Task: estimate the rev-vdW-DF2 result for B<sub>2</sub>NP (P-6m2).
Answer: C<sub>13</sub> 3.10 GPa, C<sub>33</sub> 34.58 GPa and C<sub>44</sub> 10.61 GPa

Task: estimate the PBE result for In<sub>3</sub>I<sub>2</sub>Br (P-6m2).
Answer: C<sub>13</sub> 13.25 GPa, C<sub>33</sub> 24.33 GPa and C<sub>44</sub> 8.04 GPa

Q: What does PBE give for InBPSb (R3m)?
A: The C<sub>13</sub> is 30.64 GPa, the C<sub>33</sub> is 169.6 GPa, the C<sub>44</sub> is 36.02 GPa, the ν (Hill average) is 0.235, the empirically estimated Vickers hardness is 6.694 GPa and the polycrystalline P-wave velocity is 4.971 km/s.

Q: What does LDA give for 1T-TaS<sub>2</sub>?
A: The C<sub>13</sub> is 18.65 GPa, the C<sub>33</sub> is 74.24 GPa and the C<sub>44</sub> is 28.00 GPa.

Q: What does PBE+D3(BJ) give for WO<sub>2</sub> (P6<sub>3</sub>/mmc)?
A: The C<sub>13</sub> is 10.13 GPa, the C<sub>33</sub> is 58.50 GPa, the C<sub>44</sub> is 10.48 GPa and the ν (Hill average) is 0.264.

Q: What does PBEsol give for HgMg3S2Se2 (P3m1)?
A: The C<sub>13</sub> is 37.31 GPa, the C<sub>33</sub> is 84.24 GPa, the C<sub>44</sub> is 13.28 GPa, the ν (Hill average) is 0.366, the polycrystalline P-wave velocity is 4.245 km/s and the shear sound speed (polycrystalline) is 1.952 km/s.

Task: estimate the PBEsol result for LiBPbO<sub>4</sub> (I-4).
Answer: C<sub>13</sub> 59.12 GPa, C<sub>33</sub> 92.90 GPa, C<sub>44</sub> 39.77 GPa, ν (Hill average) 0.308, polycrystalline P-wave velocity 4.543 km/s and shear sound speed (polycrystalline) 2.395 km/s

Q: What does PBEsol give for anti-NiAs-type NbN?
A: The C<sub>13</sub> is 182.1 GPa, the C<sub>33</sub> is 660.9 GPa, the C<sub>44</sub> is 213.1 GPa, the ν (Hill average) is 0.246, the polycrystalline P-wave velocity is 8.551 km/s and the shear sound speed (polycrystalline) is 4.965 km/s.
Experimentally, NbN (hexagonal epsilon-NbN, P63/mmc) has a Poisson's ratio of 0.272 (ceramic, 300 K, ultrasonic interferometry), a longitudinal speed of sound of 8.77 km/s (ceramic, 300 K, ultrasonic interferometry) and a transverse speed of sound of 4.91 km/s (ceramic, 300 K, ultrasonic interferometry).

Task: estimate the PBEsol result for Li<sub>2</sub>TaNbO<sub>6</sub> (R-3).
Answer: C<sub>13</sub> 102.1 GPa, C<sub>33</sub> 283.2 GPa, C<sub>44</sub> 110.7 GPa, ν (Hill average) 0.224, polycrystalline P-wave velocity 6.801 km/s and shear sound speed (polycrystalline) 4.055 km/s

Task: estimate the PBEsol result for AlWN<sub>2</sub> (P-3m1).
Answer: C<sub>13</sub> 150.8 GPa, C<sub>33</sub> 776.5 GPa, C<sub>44</sub> 201.4 GPa, ν (Hill average) 0.232, polycrystalline P-wave velocity 7.527 km/s and shear sound speed (polycrystalline) 4.447 km/s

Q: What does PBEsol give for Ba2FeNbO6 (P4/mmm) (remark: not the ground state)?
A: The C<sub>13</sub> is 88.78 GPa, the C<sub>33</sub> is 157.5 GPa, the C<sub>44</sub> is 95.76 GPa and the largest atomic spin magnetic moment is 3.088 μB.

Q: What does TPSS give for KMgYN2 (P-4m2)?
A: The C<sub>13</sub> is 6.32 GPa, the C<sub>33</sub> is 51.18 GPa, the C<sub>44</sub> is 2.28 GPa and the ν (Hill average) is 0.309.